{"formula": "LaRu2P2", "sg": "#139", "xc": "HSE", "mean atomic volume [Å^3/atom]": 17.3}
{"formula": "CuV2O6 (copper(II) metavanadate)", "sg": "#2", "case": "+1% [001] uniaxial strain", "xc": "r²SCAN", "mean atomic volume [Å^3/atom]": 12.4}
{"formula": "In2Al4AsP3Sb2", "sg": "C2", "xc": "HSE", "mean atomic volume [Å^3/atom]": 25.2}
{"formula": "CaMnS2O8", "sg": "#12", "xc": "B3LYP", "mean atomic volume [Å^3/atom]": 13.5}
{"formula": "ordered Mg0.2Cd0.8S", "sg": "#160", "case": "-2.4% isotropic strain within the (11-20) plane", "xc": "PBE0", "mean atomic volume [Å^3/atom]": 24.3}
{"formula": "ordered In2.5Ga0.5NBi2", "sg": "#5", "xc": "GGA-PBEsol", "mean atomic volume [Å^3/atom]": 26.6}
{"formula": "CaClI", "sg": "#12", "case": "-1.5% [001] uniaxial strain", "xc": "r2SCAN+D3(BJ)", "mean atomic volume [Å^3/atom]": 34.1}
{"formula": "CdInGaSe2Te2", "sg": "C2", "case": "at 2 GPa", "xc": "HSE", "mean atomic volume [Å^3/atom]": 29.7}
{"formula": "Ag2HgPbS2Te2", "sg": "Fmm2", "xc": "HSE", "mean atomic volume [Å^3/atom]": 29.9}
{"formula": "Si3CGe2", "sg": "I-4m2", "case": "-1.2% uniaxial strain along [110]", "xc": "GGA-PBEsol", "mean atomic volume [Å^3/atom]": 16.9}
{"formula": "ordered AlSb0.75P0.25", "sg": "#215", "xc": "PET-OMat-S (machine-learned potential)", "mean atomic volume [Å^3/atom]": 27.6}
{"formula": "titanium(IV) oxide-II", "sg": "#60", "xc": "rigid-ion Morse (force field)", "mean atomic volume [Å^3/atom]": 10.4, "observed": "TiO2 (P42/mnm): volume = 10.39 Å³/atom (diffraction)"}